{"formula": "Mo₆WNb₂", "sg": "C2/m", "case": "(001) facet, 9.8 Å thin film", "xc": "DFT-r2SCAN", "mean NN distance [angstrom]": 2.591, "film thickness t from the outermost nuclear positions [angstrom]": 8.796, "shortest interatomic contact [angstrom]": 2.496}
{"formula": "Ag2BrCl3", "sg": "Pm", "case": "sheet, 1 layer", "xc": "r2SCAN+D3(BJ)", "calculated band gap Eg [eV]": 0.00}
{"formula": "IrVNbTi", "sg": "F4̄3m", "case": "(110) facet, 8.7 Å thin film", "xc": "DFT-PBEsol", "surface formation energy [J/m2]": 2.69}
{"formula": "Sn₂Mg₅", "sg": "C2/c", "case": "neutral vacant tin site, Mg-rich case, periodic cell with 28 atoms", "xc": "r2SCAN+SOC", "remark": "doubtful: it includes the strain energy of another functional's geometry", "defect formation energy [eV]": 1.05}
{"formula": "NbAlO₄", "sg": "C2/c", "case": "(010) facet, 15.1 Å thin film", "xc": "MACE-MPA-0 (machine-learned potential)", "surface formation energy [J/m2]": 1.15}
{"formula": "BiIrSe", "sg": "P2₁3", "xc": "DFT-HSE06", "lattice constant a [angstrom]": 6.303, "ρ_calc [g/cc]": 12.73, "mean NN distance [angstrom]": 2.593, "shortest interatomic contact [angstrom]": 2.546, "lab value": "a = 6.29 Å, density = 12.82 g/cm³ (pyrite type, 298 K, ordered, X-ray density)"}
{"formula": "KCNSe", "sg": "Pbcm", "case": "(010) surface, 6.7 Å film", "xc": "HSE06@PBE", "electron affinity (EA) [eV]": 1.66}
{"formula": "In4GeS3", "sg": "Pmmn", "case": "(100) surface, 8.3 Å film", "xc": "DFT-PBEsol", "surface formation energy [J/m2]": 0.40}